Calculated properties

* Au (Fm-3m), free-standing wire, 0.73 nm across and running along [110],, 7 atoms per unit cell: PBEsol on rescaled r2SCAN geometries density of states at the Fermi level 0.341 states/(eV atom)
* low-cristobalite SiO2 (101) facet carrying trimethylsilyloxy groups at 2.4/nm² and OH at 2.4/nm², C atom (in C5H8O2; bonded to 3 H and C; one of 2 alike) of reacted acetylacetone (enol) (turned into C6H11O2 (with CH3 from the slab, on Si)), coverage = 0.61/nm2: PBEsol ΔSCF on r2SCAN+rVV10 geometries (remark: its lab check passed, but had no case like this; one of several forms of this termination; other products may be lower) core-level C 1s binding energy (from the vacuum level of the adsorbate-free surface, calibrated to one measured line) 289.33 eV
* gas-phase reaction Pb(NEt2)2 → Pb(NHEt)(NEt2) + C2H4: r2SCAN-D4//PBE0-D3(BJ) (remark: not checked against measurements) reaction enthalpy at 298 K 68.2 kJ/mol
* non-crystalline InGaZnO4 formed by cooling at 270 kelvin per picosecond, Ga atom (bonded to 5 O; 3.75 Å from the defect) at an O vacancy (charge +2; the missing O was bonded to 1 In, 1 Ga and 2 Zn; nearest metals In at 2.4 Å, Zn at 2.4 Å, Ga at 2.6 Å, Zn at 3.0 Å and Zn at 3.2 Å): LAK on r2SCAN geometries (remark: such values missed their lab check; a learned potential made the glass; the sign means little, as η is near 1) quadrupole coupling C_Q of ⁷¹Ga 12.1 MHz
* amorphous InGaZnO_x (In/Ga/Zn molar ratio 1/1/4), metal with a share of the trapped electrons at interstitial H (charge -1; with two electrons trapped on metals): HSE06 ΔSCF on r2SCAN geometries (remark: not checked against measurements; a learned potential made the glass; without the cell's charged background, about 0.2 eV higher per unit of positive charge; most sites may ionize in a larger cell; some sites include a lasting rearrangement of the glass; most sites are probably less stable than at charge +1) core-level Zn 2p binding-energy shift (relative to its element's mean in the defect-free film, mean over 9 sites where that is Zn) -0.20 eV, core-level Zn 2p binding-energy shift (relative to its element's mean in the defect-free film, lowest of 9 sites where that is Zn) -0.74 eV, core-level Zn 2p binding-energy shift (relative to its element's mean in the defect-free film, highest of 9 sites where that is Zn) 0.25 eV
* wurtzite GaN, F_{N} defect, charge 0, atom: F with 3 Ga at 1.92 to 2.26 Å, part of the defect: HSE06 ΔSCF on r2SCAN geometries (remark: such values missed their lab check, which had only other elements) core-level F 1s binding-energy shift (relative to F on N's site at charge +2) -1.89 eV
* amorphous InGaZnO_x (In/Ga/Zn molar ratio 1/4/1), O atom (bonded to 2 Ga and 2 Zn; 2.98 Å from the defect) at an O vacancy holding one H (charge +1; as H on metal; the missing O was bonded to 3 Ga; nearest metals Ga at 1.8 Å, Ga at 2.0 Å, Ga at 2.2 Å, Ga at 3.1 Å and Zn at 3.1 Å): r2SCAN (remark: such values missed their lab check; a learned potential made the glass) quadrupole coupling C_Q of ¹⁷O -3.27 MHz, field-gradient asymmetry η 0.53
* Si(111) with a monolayer of H (one on each outermost Si atom), etch step (*Si)Si(OH)3 + H2O(g) + NH3(g) → *SiH + NH3(g) + Si(OH)4(g) (H2O breaking the last Si-Si back bond, with NH3 as the proton's relay; once the site has reacted with 2 H2O), simulation box with 1.15 nm² in-plane area: transition-state theory on RPBE//r2SCAN+rVV10 (remark: r2SCAN+rVV10 missed its lab check on barriers; a higher saddle may lie on the way) log10 of the rate constant of crossing the barrier in s⁻¹ (from the adsorbed state, 25 °C) -9.7, log10 of the rate constant of crossing the barrier in s⁻¹ (from the adsorbed state, 250 °C) -1.0, log10 of the rate constant of crossing the barrier in s⁻¹ (from the adsorbed state, 600 °C) 3.6
* intermetallic CoAl (Pm-3m), self-supporting film (orientation (110), thickness 1.2 nm), 6-atomic-layer slab, ordered N adsorption on the top side at a coverage of 8.9 × 10¹⁴ atoms/cm²: RPBE on rescaled PBEsol geometries (remark: not checked against measurements) adsorption energy per N atom (against ½ N2, negative if bound, without zero-point energy) 0.57 eV
* intermetallic YAuPb (F-43m): r2SCAN lattice constant a 6.796 Å; vs measured: a = 6.729 Å (quoted from the structure study of Marazza et al.)
* β-SiC, Pd_{Si} defect: r2SCAN Bader charge of the Pd atom (defect charge +2) 0.52 e, Bader charge of the Pd atom (defect charge +1) 0.47 e, Bader charge of the Pd atom (defect charge 0) 0.41 e, Bader charge of the Pd atom (defect charge -1) 0.34 e
* the gas-phase ion-pair formation e⁻ + BBr3(NCMe) → BBr2(NCMe)⁺ + Br⁻ + e⁻, NCMe: acetonitrile: CCSD(T)//ωB97X-D3(BJ) (remark: not checked against measurements) thermochemical threshold energy at 0 K 6.06 eV